Task: estimate the PBE+U result for monoclinic Li₃Cr₃TiO₈ [C2/m, monoclinic].
Answer: cell length a 10.23 angstrom, length of lattice vector b 5.938 angstrom, c-axis lattice parameter 5.987 angstrom and interaxial angle β in the conventional cell 124.9 °

Task: estimate the GGA-PBE result for hexagonal PdNiSi [P-62m, hexagonal].
Answer: cell length a 6.156 angstrom, c-axis lattice parameter 3.502 angstrom, density 8.374 g/cm^3, mean nearest-neighbour (NN) spacing 2.380 angstrom, minimum first-shell distance around Si 2.336 angstrom and distance from silicon to the furthest atom in its first coordination sphere 2.569 angstrom

Task: estimate the GGA-PBE result for orthorhombic WMoGe₂Si₂ [Amm2, orthorhombic].
Answer: cell length a 4.641 angstrom, length of lattice vector b 4.648 angstrom, c-axis lattice parameter 8.075 angstrom, density 9.175 g/cm^3 and mean nearest-neighbour (NN) spacing 2.647 angstrom

Q: What does LDA give for cubic BaFCl [F-43m, cubic] (P = 4 GPa)?
A: The cell length a is 6.578 angstrom, the density is 4.475 g/cm^3, the mean nearest-neighbour (NN) spacing is 2.848 angstrom, the minimum first-shell distance around Ba is 2.848 angstrom, the distance from barium to the furthest atom in its first coordination sphere is 2.848 angstrom and the volumetric strain is -7.006 %.
In the lab, BaFCl (tetragonal, P4/nmm) at ambient pressure shows a density of 4.51 g/cm³ (291 K).

Q: What does GGA-PBEsol give for monoclinic PtAg₃Sn₄ [P2/m, monoclinic]?
A: The cell length a is 5.556 angstrom, the length of lattice vector b is 4.252 angstrom, the c-axis lattice parameter is 7.358 angstrom, the density is 9.490 g/cm^3, the mean nearest-neighbour (NN) spacing is 2.753 angstrom and the interaxial angle β in the conventional cell is 90.04 °.

Q: What does GGA-PBEsol give for orthorhombic MnFePtNi [Pmmm, orthorhombic] (+1.5% isotropic strain within the (010) plane) (remark: not the ground state)?
A: The cell length a is 3.674 angstrom, the length of lattice vector b is 3.563 angstrom, the c-axis lattice parameter is 3.731 angstrom, the density is 12.39 g/cm^3, the mean nearest-neighbour (NN) spacing is 2.559 angstrom and the minimum first-shell distance around Pt is 2.559 angstrom.

Q: What does GGA-PBEsol give for orthorhombic La₂InAl₂Sb [Imm2, orthorhombic] (-1% isotropic strain within the (001) plane)?
A: The cell length a is 4.416 angstrom, the length of lattice vector b is 4.451 angstrom, the c-axis lattice parameter is 15.77 angstrom, the density is 6.091 g/cm^3, the mean nearest-neighbour (NN) spacing is 2.838 angstrom and the minimum first-shell distance around Al is 2.551 angstrom.

Q: What does LDA give for orthorhombic IrHf₂NbO₈ [Cmm2, orthorhombic] ([100] axis strained uniaxially by +2.4%)?
A: The cell length a is 6.840 angstrom, the length of lattice vector b is 6.737 angstrom, the c-axis lattice parameter is 6.134 angstrom, the density is 9.048 g/cm^3, the mean nearest-neighbour (NN) spacing is 1.996 angstrom and the minimum first-shell distance around Hf is 2.019 angstrom.

Task: estimate the GGA-PBEsol result for hexagonal Ag₃Sb [P-6m2, hexagonal] (-1% isotropic strain within the (0001) plane).
Answer: cell length a 3.036 angstrom, c-axis lattice parameter 9.524 angstrom, density 9.730 g/cm^3, mean nearest-neighbour (NN) spacing 2.887 angstrom, minimum first-shell distance around Ag 2.838 angstrom and distance from silver to the furthest atom in its first coordination sphere 3.078 angstrom
When unstrained Ag3Sb (dyscrasite) is measured, the density is 9.74 g/cm³ (natural mineral).

Task: estimate the GGA-PBE result for W2TiRuO8 [Pm].
Answer: cell length a 4.833 angstrom, length of lattice vector b 2.854 angstrom, c-axis lattice parameter 9.658 angstrom, density 8.036 g/cm^3, mean nearest-neighbour (NN) spacing 1.936 angstrom and interaxial angle β in the conventional cell 90.83 °

Q: What does GGA-PBEsol give for Ni2In3 [P-3m1] (at 9 GPa)?
A: The cell length a is 4.253 angstrom, the c-axis lattice parameter is 5.168 angstrom, the density is 9.476 g/cm^3, the mean nearest-neighbour (NN) spacing is 2.566 angstrom, the minimum first-shell distance around Ni is 2.563 angstrom and the distance from nickel to the furthest atom in its first coordination sphere is 2.863 angstrom.
In experiments on Ni2In3 (P-3m1) at ambient pressure, a = 4.39 Å (experimental value quoted from a crystallographic compilation).

Q: What does GGA-PBEsol give for trigonal Mg₃Zn₅O₈ [P3m1, trigonal]?
A: The cell length a is 3.255 angstrom, the c-axis lattice parameter is 20.60 angstrom, the density is 4.635 g/cm^3, the mean nearest-neighbour (NN) spacing is 1.970 angstrom, the minimum first-shell distance around O is 1.962 angstrom and the distance from oxygen to the furthest atom in its first coordination sphere is 1.989 angstrom.

Q: What does GGA-PBEsol give for tetragonal CsRbOs₄O₁₂ [I-4m2, tetragonal]?
A: The cell length a is 7.151 angstrom, the c-axis lattice parameter is 10.11 angstrom, the density is 7.525 g/cm^3, the mean nearest-neighbour (NN) spacing is 2.028 angstrom, the minimum first-shell distance around O is 1.881 angstrom and the distance from oxygen to the furthest atom in its first coordination sphere is 1.926 angstrom.

Task: estimate the r²SCAN result for MgTiO3 [P4mm].
Answer: cell length a 3.694 angstrom, c-axis lattice parameter 4.540 angstrom, density 3.221 g/cm^3, mean nearest-neighbour (NN) spacing 1.878 angstrom, minimum first-shell distance around Mg 2.044 angstrom and distance from magnesium to the furthest atom in its first coordination sphere 2.044 angstrom
As measured, MgTiO3 (hexagonal, R-3) has a density of 4 g/cm³ (approximate).

Task: estimate the GGA-PBEsol result for trigonal Al₃Ga₃N₄As₂ [P3m1, trigonal].
Answer: cell length a 3.387 angstrom, c-axis lattice parameter 17.14 angstrom, density 4.836 g/cm^3, mean nearest-neighbour (NN) spacing 1.998 angstrom, minimum first-shell distance around As 2.317 angstrom and distance from arsenic to the furthest atom in its first coordination sphere 2.478 angstrom

Q: What does GGA-PBEsol give for trigonal GaB₂N₂As [P3m1, trigonal]?
A: The cell length a is 3.076 angstrom, the c-axis lattice parameter is 7.572 angstrom, the density is 5.198 g/cm^3, the mean nearest-neighbour (NN) spacing is 1.774 angstrom, the minimum first-shell distance around B is 1.548 angstrom and the distance from boron to the furthest atom in its first coordination sphere is 2.050 angstrom.

Task: estimate the GGA-PBE result for monoclinic CoIr₂NiSi₄ [Pm, monoclinic] (P = 12 GPa).
Answer: cell length a 5.423 angstrom, length of lattice vector b 2.986 angstrom, c-axis lattice parameter 6.168 angstrom, density 10.21 g/cm^3 and mean nearest-neighbour (NN) spacing 2.315 angstrom

Q: What does GGA-PBE give for Ir3Ni3GeSi2 [P-6] (-1.5% biaxial strain in the (0001) plane)?
A: The cell length a is 5.918 angstrom, the c-axis lattice parameter is 3.757 angstrom, the density is 12.84 g/cm^3, the mean nearest-neighbour (NN) spacing is 2.325 angstrom, the minimum first-shell distance around Ir is 2.407 angstrom and the distance from iridium to the furthest atom in its first coordination sphere is 2.969 angstrom.

Q: What does GGA-PBEsol give for monoclinic YCuSe₂ [P2₁/c, monoclinic]?
A: The cell length a is 6.472 angstrom, the length of lattice vector b is 7.225 angstrom, the c-axis lattice parameter is 6.977 angstrom, the density is 6.352 g/cm^3, the mean nearest-neighbour (NN) spacing is 2.515 angstrom and the interaxial angle β in the conventional cell is 95.82 °.
In experiments on YCuSe2 (trigonal, P-3), the density is 5.57 g/cm³ (X-ray).

Q: What does GGA-PBEsol give for rhombohedral Li₂Mg₄CoAu [R-3m, rhombohedral] ([0001] axis strained uniaxially by -2.4%)?
A: The cell length a is 4.535 angstrom, the c-axis lattice parameter is 21.68 angstrom, the density is 4.735 g/cm^3, the mean nearest-neighbour (NN) spacing is 2.651 angstrom, the minimum first-shell distance around Li is 2.653 angstrom and the distance from lithium to the furthest atom in its first coordination sphere is 3.204 angstrom.

Q: What does GGA-PBEsol give for AlB2-type niobium diboride (+1.2% isotropic strain within the (0001) plane)?
A: The cell length a is 3.133 angstrom, the c-axis lattice parameter is 3.255 angstrom, the density is 6.872 g/cm^3, the mean nearest-neighbour (NN) spacing is 2.017 angstrom, the minimum first-shell distance around B is 1.809 angstrom and the distance from boron to the furthest atom in its first coordination sphere is 1.809 angstrom.
When unstrained NbB2 (C32, P6/mmm) is measured, a = 3.085, c = 3.311 Å (B-rich). When unstrained NbB2 (hexagonal, P6/mmm) is measured, the density is 6.97 g/cm³.

Task: estimate the rev-vdW-DF2 result for Ge3C5 [Cm] (at 1.5 GPa).
Answer: cell length a 11.93 angstrom, length of lattice vector b 3.109 angstrom, c-axis lattice parameter 5.361 angstrom, density 4.660 g/cm^3, mean nearest-neighbour (NN) spacing 1.617 angstrom and minimum first-shell distance around C 1.353 angstrom

Task: estimate the GGA-PBE result for BaCaZr2O6 [P4/mmm] (at 6 GPa).
Answer: cell length a 4.136 angstrom, c-axis lattice parameter 8.267 angstrom, density 5.351 g/cm^3, mean nearest-neighbour (NN) spacing 2.223 angstrom, minimum first-shell distance around O 2.022 angstrom and distance from oxygen to the furthest atom in its first coordination sphere 2.112 angstrom

Task: estimate the PBE+D3(BJ) result for orthorhombic Mo₂VReS₈ [Pmm2, orthorhombic] (+1% isotropic strain within the (010) plane).
Answer: cell length a 3.178 angstrom, length of lattice vector b 11.60 angstrom, c-axis lattice parameter 5.496 angstrom, density 5.619 g/cm^3, mean nearest-neighbour (NN) spacing 2.372 angstrom and minimum first-shell distance around S 2.345 angstrom